{"compound": "Br6Pt5S2", "space_group": "Immm", "method": "r2SCAN+rVV10", "mean atomic volume [Å³/atom]": 23.7}
{"compound": "GeSb7Zr4", "space_group": "Pm", "method": "r²SCAN", "mean atomic volume [Å³/atom]": 23.5}
{"compound": "CoLi4O4", "space_group": "P-1", "method": "r²SCAN", "mean atomic volume [Å³/atom]": 9.7}
{"compound": "Au2Sr", "space_group": "Fd-3m", "method": "r²SCAN", "density [g cm⁻³]": 11.58, "formation energy ΔE_cp relative to the most competing phases [meV atom⁻¹]": 176, "cohesive energy [eV per atom]": 3.50, "electronic density of states at the Fermi level N(E_F) [per eV per atom]": 0.58}
{"compound": "Ag2F6Li", "space_group": "Pc", "method": "r²SCAN", "mean atomic volume [Å³/atom]": 13.1}
{"compound": "Al2BaS4", "space_group": "Ama2", "method": "r2SCAN+rVV10", "formation enthalpy [eV per atom]": -1.72}
{"compound": "AlPO4", "space_group": "Fddd", "system": "compare: structure", "method": "LDA against the same structure", "total energy in the local density approximation minus that of the lower structure in the attempt's report [meV atom⁻¹]": 27}
{"compound": "ILa2P", "space_group": "P63/mmc", "method": "r2SCAN+rVV10", "mean atomic volume [Å³/atom]": 30.9}
{"compound": "Cu2O4TlV", "space_group": "P42/n", "method": "r²SCAN", "mean atomic volume [Å³/atom]": 19.4}
{"compound": "H3LuO3", "space_group": "Cc", "method": "r2SCAN+D4", "density [g cm⁻³]": 5.76}
{"compound": "anti-CdCl2-type Cs2O", "method": "an optimally tuned hybrid (PBE-based)", "short-range HFX fraction α_SR (tuned) [%]": 14.7, "spread of the Wannier function used for tuning [Å²]": 2.45}
{"compound": "GeLi2Mg2O5", "space_group": "P21", "method": "r²SCAN", "r2SCAN electronic dielectric constant": 2.81}
{"compound": "AgCrF2O", "space_group": "I4/mcm", "method": "r2SCAN+rVV10", "total magnetic moment per atom [Bohr magnetons per atom]": 0.00}
{"compound": "CaCu5", "space_group": "P6/mmm", "method": "r²SCAN", "bulk modulus K [GPa]": 104}
{"compound": "CeCl6Cs2", "space_group": "P-3m1", "method": "r²SCAN", "mean atomic volume [Å³/atom]": 33.3, "experiment": "volume = 32.48 Å³/atom (diffraction)"}
{"compound": "NaSbF6", "space_group": "R-3", "method": "GGA-PBE", "mean atomic volume [Å³/atom]": 18.2, "experiment": "NaSbF6 (Fm-3m): volume = 17.13 Å³/atom (diffraction)"}